Computed values

We ran r2SCAN meta-GGA on the (10-10) surface of Zr3C2N (space group P-3m1) (5.7 Å film) and found that its E_vac − EF is 4.05 eV. When a (001)-oriented tetragonal Pt2Rh5 surface (space group I4/mmm) (13.4 Å thick film) is calculated with r2SCAN+SOC, the E_vac − EF is 5.56 eV. When a (001)-oriented monoclinic Pt4Fe3Ti2 surface (space group C2/m) (7.7 Å thick film) is calculated with DFT (PBEsol), the density of states within about 0.2 eV of the Fermi energy is 0.927 states/eV per atom, the spin polarization around the Fermi energy is -34.20 % and the maximum site-projected spin moment is 3.003 μB. We ran HSE06 hybrid DFT on the (001) surface of cotunnite PbCl2 (space group Pnma) (19.9 Å film) and found that its theoretical direct gap Eg,dir is 3.886 eV. When bulk PbCl2 (orthorhombic, Pnma) is measured, the band gap is 4.86 eV (5 K, from n=1 and n=2 excitons, assumed hydrogenic, exciton series). When a (001)-oriented monoclinic InCu5Au6 surface (space group P2/m) (19.9 Å thick film) is calculated with DFT (PBEsol), the E_vac − EF is 5.11 eV. When substitutional nitrogen on the sulfur site (N_S) in tetragonal Pb2SSe (space group P4mm) (1 of 8 replaced) is calculated with r2SCAN meta-GGA, the theoretical largest spacing between adjacent energy levels near the Fermi level is 0.478 eV and the theoretical ε(lowest unoccupied) − ε(highest occupied) is 0.000 eV. Experimentally, undoped PbS0.5Se0.5 (alloy, Fm-3m) has a band gap of 0.33 eV (300 K). When substitutional zinc on the germanium site (Zn_Ge) in hexagonal Co5Ge3 (space group P63/mcm) (1 of 12 replaced) is calculated with r2SCAN meta-GGA, the density of states within about 0.4 eV of the Fermi energy is 0.505 states/eV per atom, the spin polarization around the Fermi energy is -38.45 %, the cell spin magnetic moment is 24.34 μB and the maximum site-projected spin moment is 1.550 μB. We ran DFT-LDA on a (010)-oriented monoclinic Ga2Ge2O7 surface (space group P21/c) (14.6 Å thick film) and found that its electron affinity is 6.06 eV. When a (10-10)-oriented rhombohedral BeCs4P2 surface (space group R-3m) (8.6 Å thick film) is calculated with HLE16 (remark: doubtful: the gap is so narrow that the bands may be crossed or inverted), the theoretical band gap is 0.11 eV. We ran r2SCAN meta-GGA on a (110)-oriented tetragonal Zr2Hf3C5 surface (space group I4/mmm) (6.9 Å thick film) and found that its density of states within about 0.2 eV of the Fermi energy is 0.149 states/eV per atom. We ran DFT (PBEsol) on hexagonal MoMnP2 (space group P63/mmc) and found that its C13 is 154.7 GPa, its C33 is 391.3 GPa, its C44 is 198.1 GPa, its maximum site-projected spin moment is 1.500 μB, its VRH Poisson's ratio is 0.236 and its polycrystalline P-wave velocity is 7.510 km s⁻¹. When the (001) surface of WMo6 (space group I4/mmm) (11.0 Å film) is calculated with r2SCAN meta-GGA, the density of states within about 0.2 eV of the Fermi energy is 0.838 states/eV per atom.